DFT results

Mn₇In₂O₆ [C2/m] / DFT (PBEsol) / mean atomic volume: 12.0 A^3/atom
Ta2V2Si4As3P [I4mm] / PET-OMat-S (machine-learned potential) / mean atomic volume: 15.1 A^3/atom
Hf2Mn3Ga [R-3m] / r²SCAN-L / mean atomic volume: 14.4 A^3/atom
KHgH₃ [Pm3̄m] / DFT (PBEsol) / mean atomic volume: 13.2 A^3/atom
Ni₄Sn₃Sb [Cm] / r2SCAN meta-GGA / mean atomic volume: 17.0 A^3/atom
Rb₃MnCl₅ [I4/mcm] / DFT (PBEsol) / mean atomic volume: 30.1 A^3/atom
Ga3Al3N5As [Pmm2] / r2SCAN meta-GGA / mean atomic volume: 12.4 A^3/atom
Pd₉AuSn₂ [P3̄m1] / SG4 / mean atomic volume: 15.6 A^3/atom
C₄H₁₂F₄O₂S₂Sn₂ [P1̄], under 4.5 GPa / r²SCAN+rVV10 / mean atomic volume: 9.4 A^3/atom
linzhiite (FeSi₂) / DFT (PBEsol) / mean atomic volume: 12.2 A^3/atom [expt.: volume 12.88 Å³/atom (diffraction)]
Nb₂CoNiSi₂ [R3̄m] / r²SCAN+rVV10 / mean atomic volume: 15.2 A^3/atom
Zr4SnS7Se3 [P3m1] / r²SCAN+D3(BJ) / mean atomic volume: 23.6 A^3/atom
LiScPdGe [P4/nmm] / DFT (PBEsol) / mean atomic volume: 16.3 A^3/atom
Cd₄SSe₂Te [Amm2], under 4 GPa / r2SCAN meta-GGA / mean atomic volume: 27.6 A^3/atom
BaCaNH [P6₃mc] / DFT (PBEsol) / mean atomic volume: 18.7 A^3/atom
Hf₂Co₂SiGe₃ [Amm2] / PET-OMat-S (machine-learned potential) / mean atomic volume: 15.6 A^3/atom
HgZnSTe [R3m] / SevenNet-0 (machine-learned potential) / mean atomic volume: 28.4 A^3/atom
stannite Cu2HgGeS4 [I-42m], +1% biaxial strain in the (100) plane / PET-OMat-S (machine-learned potential) / mean atomic volume: 20.6 A^3/atom [expt.: unstrained Cu2HgGeS4 (I-42m): volume 19.84 Å³/atom (diffraction)]
YFeB [P4/nmm] / PET-OMat-S (machine-learned potential) / mean atomic volume: 16.0 A^3/atom
HfNi₄Li [F4̄3m] / r²SCAN+rVV10 / mean atomic volume: 12.3 A^3/atom
LaPt₅ [P6/mmm] / PET-OMat-S (machine-learned potential) / mean atomic volume: 19.0 A^3/atom [expt.: volume 18.42 Å³/atom (diffraction)]
NbMoS₄ [R3m] / rVV10 / mean atomic volume: 19.1 A^3/atom
TlPbI₃ [Cmcm], (001)-plane biaxial strain: +2.4% / r2SCAN meta-GGA / mean atomic volume: 43.5 A^3/atom [expt.: unstrained TlPbI3 (Cmcm): volume 40.81 Å³/atom (diffraction)]
B2 CoFe [Pm3̄m] / EAM (force field) / mean atomic volume: 11.4 A^3/atom [expt.: volume 11.66 Å³/atom (diffraction)]
TiZr₂SSe₅ [P3m1] / rev-vdW-DF2 / mean atomic volume: 23.5 A^3/atom
ZrIrSn [P-62m] / PET-MAD-S 1.6 (machine-learned potential) / mean atomic volume: 19.2 A^3/atom [expt.: volume 18.88 Å³/atom (diffraction)]
Mo₄AlGeC₂ [P6̄m2], (101̄0)-plane biaxial strain: -1.2% / PET-OMat-S (machine-learned potential) / mean atomic volume: 13.2 A^3/atom
HfTi5Ga2O2 [Amm2] / DFT (PBEsol) / mean atomic volume: 13.6 A^3/atom
Al₃B₃N₄P₂ [P3m1] / r²SCAN+rVV10 / mean atomic volume: 10.6 A^3/atom
V₄InAlC₂ [P6̄m2], under 3 GPa / PET-OMat-S (machine-learned potential) / mean atomic volume: 12.5 A^3/atom
W₃TaB₄ [Amm2], (100)-plane biaxial strain: +1% / r2SCAN meta-GGA / mean atomic volume: 10.7 A^3/atom
Cu₂CdSiSe₂Te₂ [Fmm2] / HSE06 hybrid DFT / mean atomic volume: 25.4 A^3/atom